A two-dimensional structure of HfPt2S3Se3 was studied in HSE12s (remark: doubtful), where its ionization energy equals 6.20 eV. Within HSE06 hybrid DFT, the neutral point defect V_Sr (12-fold site) in strontium palladium antimonide (Sr3Pd4Sb4) (Pmmm) (cell size N_atoms = 33) is found to have a density of states within about 0.4 eV of the Fermi level of 0.273 states/eV per atom. titanium tin platinum selenide (TiSn2PtSe8) (P3m1) was studied in PBEsol+DMFT, where its largest lasting moment of a d shell in the paramagnet equals 0.075 μB and its largest instantaneous moment of a d shell equals 1.444 μB. Be6Cd2Zn4Te11Br (Cm) (middle impurity pair) was studied in PET-OMat-S (machine-learned potential), where its interaction energy of the pair (negative for attraction) equals 0.161 eV. The (100) surface of BaPd2GeAs (I4/mmm) (film 8.8 angstroms in thickness) was studied in v2-sregTM, where its density of states within about 0.2 eV of the Fermi level equals 0.507 states/eV per atom. Within HSE06 hybrid DFT, the point defect In_Ga (site 2 of 3) in gallium aluminum antimonide (Ga5AlSb6) (Pmm2) (1 in every 10 substituted) is found to have a theoretical widest gap near the Fermi level of 0.859 eV and a theoretical gap between filled and empty levels of 0.859 eV. Within BEEF-vdW, the (100) surface of Pd-Al compound PdAl3 (Pnma) (film 16.8 angstroms in thickness) (remark: doubtful: it includes the strain energy of another functional's geometry) is found to have a surface energy of 1.50 J/m². barium magnesium germanide (BaMgGe) (Pnma) was studied in DFT (PBEsol), where its bulk modulus equals 37 GPa. Within HLE17, a two-dimensional structure of zinc molybdenum fluoride (ZnMoF6) (C2/m) (2-layer slab) is found to have an ionization energy of 9.18 eV. Within r2SCAN meta-GGA, a neutral Si-on-W antisite in WMoSiGe3 (Amm2) (36-atom cell) is found to have a mean outward shift of the defect site's first shell of neighbours of 0.044 Å and a largest shift of a host atom of 0.074 Å. The point defect Sb_Bi in K-Zn-Bi compound K4ZnBi2 (C222_1) (1 in every 8 substituted) was studied in r2SCAN meta-GGA, where its lattice constant a equals 6.271 Å, its lattice constant b equals 10.53 Å, its lattice constant c equals 17.30 Å, its mean distance from the doped site to its nearest neighbour equals 2.479 Å and its change in volume per atom equals -0.586 %. A sheet of Po3Bi2 (R-3m) (2 layers) was studied in HSE06+D3(BJ), where its theoretical band gap equals 0.41 eV. The point defect S_Se (site 2 of 2) in La4SbSe3 (Pmmm) (1 in every 12 substituted) was studied in DFT (PBEsol), where its substitution energy equals -0.25 eV. The neutral point defect V_P (site 1 of 3) in In8P3As5 (R3m) (cell size N_atoms = 48) was studied in r2SCAN meta-GGA, where its theoretical gap between filled and empty levels equals 0.000 eV. Within HISS, the (110) surface of CrRh2Te4 (C2/m) (7.5 Å film) is found to have a theoretical band gap of 0.00 eV. mcbirneyite (Cu3V2O8) was studied in HSE06 hybrid DFT, where its theoretical widest gap near the Fermi level equals 2.801 eV, its theoretical gap between filled and empty levels equals 2.801 eV and its largest spin moment on one atom equals 0.747 μB. Experimentally, it has a band gap of 2.18 eV (powder, diffuse reflectance). Within DFT (PBEsol), the point defect Ni_Pd (site 1 of 2) in La-Pt-Pd compound La8PtPd5 (I-4) (1 in every 10 substituted) is found to have a substitution energy of 1.03 eV. Within DFT (PBEsol), the (110) surface of cesium silver gallium chloride (Cs2AgGaCl6) (Fm-3m) (film 14.3 angstroms in thickness) is found to have an ionization energy of 6.39 eV. TlHgInBr3Cl3 (P1) was studied in DFT (PBEsol), where its hole mass (harmonic mean over directions) equals 0.941 m_e, its shear modulus (Hill average) equals 4.63 GPa, its Young's modulus (Hill average) equals 12.58 GPa, its energy of mixing from TlHgInCl6 and TlHgInBr6 in the P312 structure equals -2.326 meV/atom, its Poisson's ratio (Hill average) equals 0.359 and its transverse speed of sound in a polycrystal equals 0.963 km/s. A two-dimensional structure of W2Se3Te (P2/m) (2-layer slab) was studied in r2SCAN+D3(BJ)-ATM, where its electron effective mass equals 0.49 electron masses. Within DFT (PBEsol), a (111) thin film of Pr-Sn compound PrSn3 (thickness of about 8 Å, with substitution of the outermost Sn by Pb) is found to have a work function of 3.81 eV. Within N12, the neutral point defect Se_i in Cd8Se5Te3 (P3m1) (48-atom simulation cell, with respect to the elemental phases) (remark: doubtful: it includes the strain energy of another functional's geometry) is found to have a formation energy of 1.19 eV. The (110) surface of Y-Ru-Rh-Sn compound YRuRhSn (F-43m) (film 9.2 angstroms in thickness) was studied in DFT (PBEsol), where its surface energy equals 1.53 J/m². The neutral point defect V_O in Zr4C3O (Cmmm) (32-atom simulation cell, with respect to the elemental phases) was studied in DFT (PBEsol), where its formation energy equals 5.32 eV. Within r2SCAN+rVV10, the point defect Hf_Ta (site 1 of 4) in tantalum niobium carbide (Ta8Nb2C5) (P-1) (1 in every 16 substituted) is found to have a density of states within about 0.4 eV of the Fermi level of 0.272 states/eV per atom. Within EAM (force field), the (100) surface of CoAg3Cu2 (C2/m) (12.3 Å film) is found to have a surface energy of 1.23 J/m². Within r2SCAN meta-GGA, barium strontium chromium fluoride (BaSr2CrF8) (P-1) is found to have a largest spin moment on one atom of 3.264 μB. Within r2SCAN meta-GGA, the point defect Ir_Co in Nb-Ru-Co compound NbRuCo4 (F-43m) (1 in every 16 substituted) is found to have a density of states within about 0.4 eV of the Fermi level of 0.921 states/eV per atom, a spin polarisation near the Fermi level of -49.73 %, a net spin moment of the cell of 29.57 μB and a largest spin moment on one atom of 1.934 μB. The (010) surface of Cs2NH5 (Cm) (10.9 Å film) was studied in HSE06 hybrid DFT, where its theoretical smallest direct gap equals 3.147 eV. Within EAM (force field), the Ag-Cu-Al compound Ag4Cu3Al (R3m) is found to have an elastic constant C44 of 31.09 GPa, a Poisson's ratio (Hill average) of 0.364, a longitudinal speed of sound in a polycrystal of 4.273 km/s, a transverse speed of sound in a polycrystal of 1.975 km/s and an elastic Debye temperature of 266.6 K. Si-site vanadium in CsCl-type FeSi (1 in every 16 substituted) was studied in SOGGA (remark: doubtful: the average over energy may be far from the value at the Fermi level itself, and can even change the other way), where its density of states within about 0.4 eV of the Fermi level equals 0.678 states/eV per atom. Within DD-RSH-CAM, Ag4CdGe2S7 (Cc) is found to have a theoretical widest gap near the Fermi level of 2.339 eV and a theoretical gap between filled and empty levels of 2.339 eV.